First-principles data

When rhombohedral Cu4 Fe3 in R3, #146 is calculated with hybrid DFT (HSE06) (remark: doubtful: it includes the strain energy of another functional's geometry), the E_form is 0.15 eV per atom. We ran rev-vdW-DF2 on Os4O5 in Cmcm (remark: doubtful: it includes the strain energy of another functional's geometry) and found that its E_form is -0.23 eV per atom. When monoclinic C₂H₁₂Ga₂N₂ in P2₁/c, #14 is calculated with r²SCAN+D3(BJ), the calculated energy band gap is 5.19 eV. As measured, ZnTe (P63mc) has a band gap of 2.3 eV (nanostructure, micro-photoluminescence of single nanowires at room temperature). As measured, unstrained ZnTe (F-43m) has a hole mass of 0.65 m_e (298 K). We ran HSE12s on wurtzite ZnTe in P63mc (-2% uniaxial strain along [11-20]) and found that its calculated lowest direct bandgap is 2.258 eV and its hole effective mass (harmonic mean over directions) is 0.308 mₑ. We ran HISS on VCo3 in P63/mmc and found that its electronic DOS in a window of about ±0.4 eV centered on the Fermi energy is 0.277 states/eV per atom. We ran DFT (PBEsol) on tetragonal Fe1 Ni9 Zr2 in P4/mmm, #123 and found that its electronic DOS in a window of about ±0.4 eV centered on the Fermi energy is 0.529 states/eV per atom, its spin polarization near EF is -22.79 % and its maximum local spin moment is 3.051 Bohr magnetons. When La6GeTe3S2 in C2/m (-1.2% uniaxial strain along [010]) is calculated with DFT (r2SCAN), the electronic DOS in a window of about ±0.4 eV centered on the Fermi energy is 0.456 states/eV per atom, the total energy per atom referenced to zero strain is 0.953 meV/atom and the tension-positive uniaxial stress is -0.855 GPa. When tetragonal Hf1 Mn1 Pd1 in I4mm, #107 is calculated with r²SCAN+rVV10 (remark: not the ground state), the electronic DOS in a window of about ±0.2 eV centered on the Fermi energy is 0.564 states/eV per atom, the mean Fermi speed is 4.559 10⁵ m/s, the spin polarization near EF is -35.61 % and the maximum local spin moment is 3.849 Bohr magnetons.